Benchmark for RbAu (Pm-3m)

Density. Experiment gives 6.78 g/cm³ (CsCl type). Calculations give 7.17 g/cm³ with r2SCAN+rVV10, 6.348 g/cm³ with GGA-PBE, 7 g/cm³ with HSEsol, 7.127 g/cm³ with GGA-PBEsol and 6.82 g/cm³ with r²SCAN.

Volume. Measurements give 34.64 Å³/atom (diffraction). Calculations give 32.69 Å³/atom with r2SCAN+rVV10, 36.65 Å³/atom with LAK, 32.61 Å³/atom with GGA-PBEsol, 31.25 Å³/atom with vdW-DF-C09, 36.91 Å³/atom with GGA-PBE, 42.48 Å³/atom with RPBE, 36.48 Å³/atom with revPBE, 36.95 Å³/atom with PET-OMat-S (machine-learned potential), 33.61 Å³/atom with PBE+D3, 29.5 Å³/atom with DFT-LDA, 34.44 Å³/atom with r²SCAN, 32.79 Å³/atom with PET-OMAD-S (machine-learned potential), 34.26 Å³/atom with r2SCAN+SOC and 33.69 Å³/atom with PET-MAD-S 1.6 (machine-learned potential).

Melting point. In the lab it is 771 K. Calculations give 655.1 K with r²SCAN.